First-principles data

* monoclinic Ga2Al2Sb3P (No. 6): SevenNet-0 (machine-learned potential) volume 27.5 Å³/atom
* rhombohedral NaNbO3 (No. 161): r2SCAN meta-GGA volume 12.0 Å³/atom; vs experiment: volume = 11.93 Å³/atom (84 K, diffraction)
* MgCd3Te4 (Cm): PET-MAD-S 1.6 (machine-learned potential) volume 34.8 Å³/atom
* tetragonal Mg4In5Ga (No. 123): GGA-PBEsol volume 22.3 Å³/atom
* Ta3Fe (Pm-3n): HISS volume 15.8 Å³/atom
* orthorhombic Al8N2P4SbAs (No. 42): PET-OMAD-S (machine-learned potential) volume 18.4 Å³/atom
* tetragonal Rh4Pt (No. 87): PET-OMat-S (machine-learned potential) volume 14.3 Å³/atom
* tetragonal MgZn2SSe2 (No. 119): SevenNet-0 (machine-learned potential) volume 23.5 Å³/atom